DFT results

TaLaCa2O6 (space group P21)
functional: HSE06
theoretical minimum direct energy gap: 6.06 eV

Ga6Lu7RbSi2O24 (space group C2)
functional: r²SCANh
theoretical minimum direct energy gap: 4.67 eV
crystal density: 6.66 g/cm3
energy relative to the most stable decomposition products: 88 meV atom⁻¹

Dy4Mg2ZrSiO12 (space group P-1)
functional: r2SCAN
remark: 4f levels left out
theoretical minimum direct energy gap: 5.33 eV

Ta2HfBa3S9 (space group P63/mmc)
functional: r2SCAN
theoretical minimum direct energy gap: 0.76 eV

CsScSe2O6 (space group Pnma)
functional: HSE06
theoretical minimum direct energy gap: 5.88 eV
theoretical E_g^SOC: 5.83 eV
experiment: optical gap = 5.2 eV (298 K, UV-vis diffuse reflectance)

InZnLiAsP (space group Pmm2)
functional: r2SCAN
theoretical minimum direct energy gap: 0.84 eV

AlSiTe (space group R-3m)
functional: HSE06
theoretical minimum direct energy gap: 1.88 eV

K3BaCoHf4O12 (space group P3m1)
functional: HSE06
theoretical minimum direct energy gap: 3.24 eV
theoretical E_g^SOC: 3.23 eV